{"formula": "Al3InS6", "sg": "Cm", "case": "(001) biaxial strain, ε = +1%", "xc": "CAM-B3LYP", "calculated lowest direct band-gap energy E_dir [eV]": 6.287}
{"formula": "ScIn2AlN4", "sg": "Cmmm", "case": "-1% uniaxial strain along [001]", "xc": "DFT-HSE06", "calculated lowest direct band-gap energy E_dir [eV]": 2.243}
{"formula": "cubic In2O3", "case": "(001) biaxial strain, ε = -1.2%", "xc": "HSE12s", "calculated lowest direct band-gap energy E_dir [eV]": 2.974, "measured": "unstrained In2O3 (Ia-3): optical gap = 3.7 eV (roughly, the onset of strong absorption, above a weak onset, at an unstated temperature)"}
{"formula": "zinc-blende InP", "xc": "HSEsol", "calculated lowest direct band-gap energy E_dir [eV]": 1.257, "measured": "band gap = 1.35 eV (cubic (-43m))"}
{"formula": "Rb2AuCuSe2", "sg": "C2/m", "xc": "DFT-HSE06", "calculated lowest direct band-gap energy E_dir [eV]": 2.433}
{"formula": "Ga3BiSeTe5", "sg": "Cm", "xc": "DFT-HSE06", "calculated lowest direct band-gap energy E_dir [eV]": 0.673}
{"formula": "In4Al3As2P5", "sg": "R3m", "xc": "AM05", "calculated lowest direct band-gap energy E_dir [eV]": 0.670}
{"formula": "PNO", "sg": "I2_12_12_1", "case": "(010) biaxial strain, ε = -2%", "xc": "DFT-r2SCAN", "calculated lowest direct band-gap energy E_dir [eV]": 6.270}
{"formula": "Li2HfCl6", "sg": "R-3", "case": "uniaxial [11-20] strain of -3%", "xc": "DD-r²SCANH", "calculated lowest direct band-gap energy E_dir [eV]": 7.465}
{"formula": "Hg2Mg3S5", "sg": "R3m", "xc": "optB86b-vdW", "calculated lowest direct band-gap energy E_dir [eV]": 0.901}
{"formula": "BiSb3P4O4", "sg": "P1", "xc": "M06-SX", "calculated lowest direct band-gap energy E_dir [eV]": 1.753}
{"formula": "3R-MoTe2", "sg": "R3m", "xc": "r²SCAN+rVV10+SOC", "calculated lowest direct band-gap energy E_dir [eV]": 1.012, "measured": "MoTe2 (P63/mmc): smallest direct gap = 1.06 eV (spectroscopic ellipsometry)"}
{"formula": "HgSb2Se2Cl2", "sg": "C2/m", "case": "(001) biaxial strain, ε = +0.8%", "xc": "evGW@r²SCAN", "calculated lowest direct band-gap energy E_dir [eV]": 1.989}
{"formula": "Cd4Zn3S5Te2", "sg": "R3m", "case": "(0001) biaxial strain, ε = +0.5%", "xc": "HISS", "calculated lowest direct band-gap energy E_dir [eV]": 0.889, "strain-induced change in total energy [meV/atom]": 0.380, "half-trace of the in-plane stress tensor (compression negative) [GPa]": 0.496}
{"formula": "2H-SiC", "case": "uniaxial [1-100] strain of -1.2%", "xc": "evGW0@r²SCAN", "calculated lowest direct band-gap energy E_dir [eV]": 5.264, "measured": "unstrained SiC (3C, F-43m): smallest direct gap = 6.0 eV (298 K)"}
{"formula": "xenotime-type LuPO4", "xc": "DFT-r2SCAN", "calculated lowest direct band-gap energy E_dir [eV]": 6.871, "measured": "band gap = 8.27 eV (approximate value)"}